We ran HSE06 hybrid DFT on triclinic K4O4Th in No. 2 and found that its theoretical least direct gap is 3.19 eV and its theoretical band gap with spin-orbit coupling is 3.04 eV.

When orthorhombic As4Ca3Ni4 in No. 71 is calculated with r2SCAN meta-GGA, the width of the hyperbolic range of photon energy is 0.00 eV, the chroma C* is 5, the lightness L* is 66, the redness a* is 5, the yellowness b* is -1 and the least plasma energy over polarisations is 2.28 eV.

When tetragonal lithium manganese(III) oxide in No. 141 is calculated with r2SCAN meta-GGA, the volume is 9.2 Å³ per atom. Experiment gives LiMnO2 (I41/amd) a volume of 9.22 Å³/atom (diffraction).

We ran HSE06 hybrid DFT on zinc telluride (ZnTe) and found that its least vertical distance from the electrons' band to the next, near its edge, in HSE06, up to 5 eV is 2.98 eV.

When Sn4P3 in R-3m is calculated with optB86b-vdW, the density is 5.77 g/cm³, the energy above competing phases is -15 meV/atom and the states at Fermi level is 0.27 per eV per atom. Measurements on it find a density of 5.87 g/cm³ (As3Sn4 type, X-ray diffraction).

We ran HSE06 hybrid DFT on tetragonal AlF5Tl2 in No. 123 and found that its theoretical band gap is 4.83 eV.

When BaSr3Ti4O12 in P4/mmm is calculated with r²SCANh (remark: without LO-TO splitting), the highest zone-center phonon frequency is 790 cm⁻¹.

When double perovskite CoMnO6Sm2 is calculated with r²SCAN+U (remark: 4f moments left out), the largest atomic moment is 2.75 μB, the magnetisation is 0.62 T and the lead of parallel spins over the best other order is 17 meV per magnetic atom.

When monoclinic CoLi4O6Te in No. 5 is calculated with r²SCAN+U (remark: the magnetic order is undecided), the net magnetic moment is 0.25 μB per atom.

We ran r²SCAN with the gap of HSE06, with independent particles on La2MgO4 in Cmce and found that its film's extinction coefficient k at 193 nm is 0.39 and its film's refractive index n at 193 nm is 2.91.

We ran r2SCAN meta-GGA on the (100) facet of monoclinic Hf5N2 in No. 15 and found that its surface energy is 2.32 J/m².

When orthorhombic O7Rb2Sn3 in No. 62 is calculated with r2SCAN meta-GGA, the density is 5.97 g/cm³, the energy above competing phases is -38 meV/atom and the cohesive energy is 4.45 eV/atom.

We ran r²SCAN+U on tetragonal CuLu2O4 in No. 139 and found that its volume is 11.7 Å³ per atom.

We ran r2SCAN meta-GGA on tetragonal AlInSe4Zn in No. 82 and found that its hydrostatic piezoelectric coefficient is 0.0 pC/N, its largest piezoelectric shear coefficient is 7.3 pC/N and its largest coupling of a shear thickness vibration is 1.2 %.

When Li2SrSiO4 in P3121 is calculated with the Bethe-Salpeter equation (on r²SCAN's bands), the binding energy of the lowest singlet exciton by the Bethe-Salpeter equation is 1.077 eV, the height of the lowest singlet exciton above the lowest triplet is 171.0 meV, the best-polarised oscillator strength of the first bright exciton is 0.264 per nm³, the total oscillator strength of the first bright exciton is 0.18 per nm³, the separation of the lowest singlet from the first that isn't dark is 113 meV and the height of the first bright exciton above the lowest singlet is 221 meV.

When Cu3In2GaSe6 in C2 is calculated with HSE06 hybrid DFT, the lattice thermal conductivity in its best direction at 300 K by the Boltzmann equation in HSE06 is 5.37 W/(m K).